Computed values

## ordered Mg0.5Cd0.5Se0.25Te0.75 (space group C2), Ga_Cd, substitution level 1/8
DFT-r2SCAN results
computed widest gap in the density of states around EF: 1.402 eV
computed gap between the highest occupied and lowest unoccupied levels: 0.000 eV

## ScGaAl2O6 (space group R3), neutral Vac_O (site 1 of 2), 40 atoms per supercell
DFT-PBEsol results
computed widest gap in the density of states around EF: 2.222 eV
computed gap between the highest occupied and lowest unoccupied levels: 1.998 eV

## ordered Ta1.5Nb0.5O5 (space group Pm), neutral Vac_O (site 3 of 10), 28 atoms per supercell
DFT (LDA) results
computed widest gap in the density of states around EF: 1.544 eV
computed gap between the highest occupied and lowest unoccupied levels: 0.417 eV

## CdCr2S4 (space group I41/amd)
optB88-vdW results
computed widest gap in the density of states around EF: 0.458 eV
computed gap between the highest occupied and lowest unoccupied levels: 0.458 eV
measured: CdCr2S4 (spinel, Fd-3m): optical gap = 1.6 eV (298 K)

## cinnabar HgTe, I_Te, +2.25% (0001) epitaxial strain, dopant fraction 1/12
DFT-r2SCAN results
computed widest gap in the density of states around EF: 0.543 eV
computed gap between the highest occupied and lowest unoccupied levels: 0.000 eV
measured: undoped HgTe (zincblende, F-43m): band gap = 0.0 eV (298 K, zero-gap, direct)

## 2H-WSe2, Bi_Se, substitution level 1/16
PBE+D3(BJ) results
computed widest gap in the density of states around EF: 0.709 eV
computed gap between the highest occupied and lowest unoccupied levels: 0.000 eV
measured: undoped WSe2 (2H, P63/mmc): band gap = 1.2 eV

## PbCdS2 (space group Pmn21), Bi_Pb, doped with 12.5% bismuth
DFT-PBEsol results
computed widest gap in the density of states around EF: 0.854 eV
computed gap between the highest occupied and lowest unoccupied levels: 0.000 eV

## tetragonal perovskite SrHfO3, Sc_Hf, substitution level 1/8
PBEsol+U results
remark: doubtful: the moment doesn't fit the electron count, so bands are partly filled on this k-mesh
computed widest gap in the density of states around EF: 4.025 eV
computed gap between the highest occupied and lowest unoccupied levels: 0.000 eV
measured: undoped SrHfO3 (cubic perovskite, Pm-3m): band gap = 6.1 eV